DFT-PBEsol gives KOs2O6 [Fd-3m] a unit-cell parameter a of 10.092 Å. As measured, it has a = 10.101 Å (cubic beta-pyrochlore, X-ray diffraction). OFR2 gives covellite CuS [P63/mmc] a unit-cell parameter a of 3.755 Å and a lattice parameter c of 16.263 Å. Measurements on it find a = 3.792, c = 16.34 Å (covellite).